formula  space group  system  theory  result  expt.
beta-Cr2N  P-31m  at 16 GPa  WC  density of states within about 0.2 eV of the Fermi energy 1.038 states/eV per atom  -
Cl3 Cs2 Tl1  Immm  -  CAM-B3LYP  calculated min. direct gap 8.023 eV  -
MoO3 (molybdenum trioxide)  Cmcm  (100) in-plane biaxial strain of +1.6%  r²SCAN+rVV10  average volume per atom 12.6 Å³/atom  unstrained MoO3 (Pnma): volume = 12.69 Å³/atom (diffraction)
NbGeO4  Cmmm  -  PBEsol+DMFT  maximum long-time d-shell magnetic moment in the paramagnetic phase 0.177 μ_B; largest instantaneous d-shell magnetic moment 1.437 μ_B; mass enhancement m*/m 1.177  -
Ca1 In2 Te4  I422  -  PBEsol  average volume per atom 32.4 Å³/atom  -
Fe4 Pd4 Pt5  I4/m  -  BEEF-vdW  density of states within about 0.4 eV of the Fermi energy 0.843 states/eV per atom; DOS spin polarization near E_F -41.88 %; largest single-site spin moment (m_max) 3.084 μ_B  -
Ge1 In2 S4  I-4m2  -  r2SCAN  calculated VBM–CBM gap 0.00 eV  -
Ba1 Bi1 O6 P1  P312  -  PBEsol  formation enthalpy -1.91 eV atom⁻¹  -
Cs4 K1 P2 Rb1  P-62m  -  PET-OMat-S (machine-learned potential)  bulk modulus K 11 GPa  -
Ag3 Na1 Te4 Ti1  P-43m  -  HSE06  calculated min. direct gap 2.027 eV  -
C15 NbCo2  -  -  LDA  average volume per atom 12.0 Å³/atom  volume = 12.95 Å³/atom (diffraction)
Ba2Mg4NiPt  Pm  -  r2SCAN  density of states within about 0.4 eV of the Fermi energy 0.573 states/eV per atom  -